Calculated properties

| compound | symmetry | case | measured | method | remark | result |
|---|---|---|---|---|---|---|
| rhombohedral PbBiSbB2O7 | R3 | cell parameters taken from BaBiSbB2O7 | - | RS-DDH | - | calculated minimum direct band gap 4.238 eV |
| LiTlO | Pmmn | - | - | rVV10 | - | G_Hill 11.52 GPa; Young's modulus (Voigt–Reuss–Hill average) 30.91 GPa; Poisson's ratio (Hill) 0.342 |
| cubic Ca8Co | Fm-3m | -0.75% axial strain in the [110] direction | - | PET-OMAD-S (machine-learned potential) | - | average volume per atom 36.3 Å³/atom |
| orthorhombic Nb3GaN | Cmcm | - | - | MACE-MPA-0 (machine-learned potential) | - | average volume per atom 14.4 Å³/atom |
| trigonal V3Se2Te4 | P3m1 | - | - | PBEsol+SOC | - | net magnetic moment μ 0.29 μB per atom |
| triclinic AgAuIn2Te8 | P-1 | - | - | PET-MAD-S 1.6 (machine-learned potential) | doubtful: it relaxed to a cell whose proportions differ from the given one's by over 8% | average volume per atom 30.7 Å³/atom |
| tetragonal ordered PdS0.5Se0.5 | P-4m2 | - | - | SevenNet-0 (machine-learned potential) | - | E_f -0.39 eV atom⁻¹ |
| zinc metagermanate ilmenite | - | - | - | PBEsol | - | calculated band gap 2.33 eV |
| tetragonal niobium(IV) fluoride | I4/mmm | - | - | vdW-DF3-opt1 | - | average volume per atom 12.9 Å³/atom |
| monoclinic elemental nitrogen | C2/c | external pressure of 6 GPa | - | GLLB-SC | - | orientationally averaged effective hole mass (harmonic average) 4.066 m_0 |
| orthorhombic ordered In0.25Al0.75P0.75Sb0.25 | Pmm2 | - | - | MS2 | - | CBM effective mass 0.31 m_0 |
| tetragonal carbon diselenide | P4_2/mnm | - | - | rVV10 | - | frequency of the lowest Γ-point optical mode (negative values denote imaginary frequencies) 28.15 1/cm |
| monoclinic Cs2PbZn2S4 | C2/m | biaxially strained by +1.6% in the (001) plane, cell otherwise fixed | - | SCAN | - | orientationally averaged effective hole mass (harmonic average) 1.248 m_0 |
| monoclinic Mg4CdZnS6 | P2/m | external pressure of 4 GPa | - | TASK | - | orientationally averaged effective hole mass (harmonic average) 0.780 m_0 |
| MnFe2MgN | P4/mmm | +1% biaxial strain in the (001) plane | - | SOGGA | - | net magnetic moment μ 0.83 μB per atom |
| rhombohedral Li3CrO3H3 | R3 | cell parameters taken from Li3MoO3H3 | - | PBEsol | doubtful | CBM effective mass 5.65 m_0 |
| Bi2Si3O9 | P63/m | +1.5% biaxial strain in the (10-10) plane, other dimensions held | - | SevenNet-l3i5 (machine-learned potential) | - | E_strain 2.166 meV atom⁻¹; average of the two in-plane principal stresses (tension taken as positive) 1.535 GPa |
| PbS | Cmcm | - | PbS (Fm-3m): volume = 26.06 Å³/atom (250 K, diffraction) | rev-vdW-DF2 | - | average volume per atom 26.0 Å³/atom |
| monoclinic C10Br8 | P2_1/c | - | - | rVV10 | - | CBM effective mass 1.23 m_0 |
| tetragonal perovskite strontium tin oxide | - | +3% (001) biaxial strain | - | HSE06 | - | strain perpendicular to the (001) plane -1.830 % |
| HfRuRhIn | P-43m | +3% biaxial strain in the (111) plane | - | r2SCAN | - | average volume per atom 17.2 Å³/atom |
| trigonal In2AlPAs2 | P3m1 | external pressure of 3 GPa | - | MS1 | - | CBM effective mass 0.08 m_0 |
| orthorhombic Pt3Al5 | Cmmm | cell parameters taken from Pt3Cu5 | - | HISS | - | DOS within ~0.2 eV of E_F 0.173 states/eV per atom |
| cubic silver tetracyanoborate | P-43m | +1.6% uniaxial deformation along [001], cell otherwise fixed | - | DD-r²SCANH | doubtful: the step to a band edge, which was taken from another method's bands, may not hold here | calculated minimum direct band gap 8.790 eV |